Benchmark for C6H7BrN2O2 (Fdd2)

### Volume
| source | value | notes |
|---|---|---|
| r2SCAN+rVV10 | 10.46 Å³/atom | calculated |
| expt. | 11.06 Å³/atom | 293 K, diffraction |